formula	space group	system	theory	remark	result	measured
MgBeO2	P3m1	(11-20) surface, 10.5 Å film	PBEsol	-	average nearest-neighbor distance 1.680 Å; geometric slab thickness excluding atomic radii 9.308 Å; min. internuclear distance 1.543 Å	-
ordered Hf0.75Ti0.25O2	#121	-	SCAN	doubtful: it includes the strain energy of another functional's geometry	ΔE_mix vs. P42/nmc HfO2 and P42/nmc TiO2 -27.46 meV/atom	-
Nb3VC2	P3m1	-	PBE	-	lattice parameter a 3.092 Å; cell parameter along the c axis 9.717 Å; ρ 7.301 g/cm3; average nearest-neighbor distance 2.149 Å; min. internuclear distance 2.074 Å	-
PdPtFe2	#47	(110) slab, 6.5 Å film	PBE	-	DOS near E_F (about ±0.2 eV) 0.864 states/eV per atom; electron spin polarization in an energy window around E_F -66.11 %; maximum local spin moment 3.024 Bohr magnetons	-
Al2O3	#58	-	PBE	-	lattice parameter a 4.708 Å; b lattice parameter 9.707 Å; cell parameter along the c axis 3.024 Å	-
ScGaO3	C2/m	N substituting for O (next to 1 Ga and 2 Sc), 16.7% N	LAK	-	net spin magnetic moment per cell 1 Bohr magnetons; maximum local spin moment 0.587 Bohr magnetons	-
AlGaInAs3	#156	(11-20) slab, 4.2 Å film	HSE06	-	theoretical minimum direct band gap 2.509 eV	-
TiSiN2O	#9	-	PBE	-	theoretical maximum bandgap in the neighbourhood of the Fermi energy 2.508 eV; theoretical HOMO-LUMO gap 2.508 eV	-
Pb3C2Ge	P3m1	(11-20) surface, 7.8 Å film	WC	-	vacuum work function 4.11 eV	-
Ba2N	#166	(11-20) slab, 5.9 Å film	r2SCAN	-	theoretical band-gap energy 0.00 eV	bulk Ba2N (R-3m): band gap = 0 eV (metallic, no gap)
SbAs3N4	-	sheet	LDA	doubtful: it relaxed to a cell whose proportions differ from the given one's by over 8%	E_mix (reference: AsN and SbN sheets of the same type) 6.994 meV/atom	-
In4P3N	#215	-	PBE	-	lattice parameter a 5.730 Å	-
SnSiO4	Cmmm	Zr substituting for Sn, under +2% of biaxial strain in the (001) plane ({001} on the underlying tetragonal axes), 1 in 4	PBEsol	-	energy of substitution -4.80 eV	-
GeBi2Sb2Te7	#156	Zr-for-Bi substitution (ZrBi) (site 1 of 2), 25% Zr	PBE	-	theoretical HOMO-LUMO gap 0.000 eV	-
InTe	#140	(101) slab, 8.1 Å film	PET-OMAD-S (machine-learned potential)	-	γ_surf 0.42 J/m2	-
Sn2MgGe3O6	#25	-	r2SCAN	doubtful: it includes the strain energy of another functional's geometry	formation enthalpy -1.38 eV atom⁻¹	-
ordered Sn0.5Ge0.25Si0.25	#160	-	PBEsol	-	lattice parameter a 4.277 Å; cell parameter along the c axis 20.93 Å; ρ 5.080 g/cm3; average nearest-neighbor distance 2.513 Å; shortest distance between non-H atoms 2.405 Å	-
PbCdSSe	R3m	(11-20) surface, 6.0 Å film	LDA	-	γ_surf 0.47 J/m2	-
HgZnTe2	R3m	(11-20) surface, 8.9 Å film	PBEsol	-	electron affinity 3.96 eV	-
GeSb2Te4	-	neutral Te vacancy (VTe) (next to 3 Ge and 3 Sb) in a sheet, 28-atom cell	r2SCAN	doubtful	ionisation energy 5.37 eV	-
Co3Pd	Imm2	(100) surface, 7.7 Å film	MEAM (force field)	-	γ_surf 2.17 J/m2	-
AlTi3	#194	In-for-Al substitution (InAl), 1 in 6	PBEsol	-	energy of substitution 0.52 eV	-
Sn4Ni3	#12	(110) slab, 3.9 Å film	optB88-vdW	doubtful: it includes the strain energy of another functional's geometry	γ_surf 1.19 J/m2	-
wolframite WNiO4	-	-	rSCAN	-	maximum local spin moment 1.663 Bohr magnetons	ordered moment = 2.25 μB (for Ni, by neutron diffraction, on a single crystal)